r2SCAN+U+rVV10 run on FeBr2 (Pnma) finished: calculated least direct gap = 3.14 eV
HSE06 run on monoclinic YBO3 finished: calculated least direct gap = 7.20 eV
HSE06 run on Li2CO3 (Cmc21) finished: calculated least direct gap = 7.44 eV; vs experimental value: Li2CO3 (C2/c): optical gap = 7.5 eV (roughly, between 7.1 and 7.6 eV by the onset's assumed shape, at 295 K, by reflection electron energy loss spectroscopy)
HSE06 run on Cr7Fe3O16 (P1) finished: calculated least direct gap = 1.33 eV, density = 5.11 g/cm³
HSE06 run on Tl5S2Cl (I4/mcm) finished: calculated least direct gap = 0.54 eV
HSE06 run on Pr2CaO4 (Pbam) (remark: 4f levels left out) finished: calculated least direct gap = 3.89 eV
r2SCAN run on Ce2ZrO6 (P-3m1) finished: calculated least direct gap = 2.09 eV
PBE run on PbGeO3 (R-3) finished: calculated least direct gap = 3.32 eV